DFT results

1. Zn2PBr (R3m), isolated sheet, layer count 1: PBE+D3(BJ) (remark: doubtful) ionization potential (IP) 4.08 eV
2. Y2CH2 (P-3m1), (11-20) surface, 3.6 Å film: r2SCAN ionization potential (IP) 2.60 eV
3. SnCdLa2O6 (P21/c), (001) surface plane, thickness t = 9.0 Å: PBEsol ionization potential (IP) 5.57 eV
4. AlGa3S6 (Cm), (010) surface plane, thickness t = 7.3 Å: HSE06 (remark: doubtful: the cells may differ in a second way, such as a distortion that only some of them made, so their differences needn't come from the stated change) ionization potential (IP) 6.20 eV
5. Ga5P2As3 (R3m), (11-20) surface plane, thickness t = 6.0 Å: PBE ionization potential (IP) 5.17 eV
6. AlB2N3 (I-4m2), (100) surface, 4.1 Å film: PBEsol ionization potential (IP) 5.29 eV
7. α-gallia, (0001) surface plane, thickness t = 4.5 Å: PBEsol ionization potential (IP) 6.21 eV
8. orthorhombic Sb2Se3 (Pnma), sheet, 1 layer: r²SCAN+D3(BJ) ionization potential (IP) 5.36 eV; vs expt.: Sb2Se3 (orthorhombic, Pbnm setting, Pnma): ionisation energy 5.13 eV ((100) face, XPS valence band edge and secondary electron cut-off)
9. HfTiO4 (Pmn21), (100) surface, 5.9 Å film: PBE ionization potential (IP) 7.56 eV
10. Ga3In2P5 (R3m), (11-20) surface plane, thickness t = 5.9 Å: PBEsol ionization potential (IP) 5.34 eV
11. SiGeC2 (P-4m2), (100) surface plane, 4.7 Å thick hydrogen-passivated film: HSE06@PBE ionization potential (IP) 5.49 eV
12. GeSb2Te4 (R3m), sheet, 1 layer: rev-vdW-DF2 (remark: doubtful) ionization potential (IP) 4.74 eV
13. CdV2O6 (C2/m), (010) surface, 3.6 Å film: HSE06 ionization potential (IP) 8.37 eV
14. ZnMgSe2 (R3m), (11-20) surface plane, thickness t = 8.2 Å: PBEsol ionization potential (IP) 5.98 eV
15. wurtzite zinc(II) selenide (P63mc), (10-10) surface plane, thickness t = 3.4 Å: PBE+U ionization potential (IP) 5.89 eV; vs expt.: ZnSe (F-43m): ionisation energy 6.82 eV (vacuum-cleaved surface)
16. arsenopyrite (iron sulfarsenide), (100) surface plane, thickness t = 10.4 Å: PBEsol (remark: doubtful) ionization potential (IP) 4.76 eV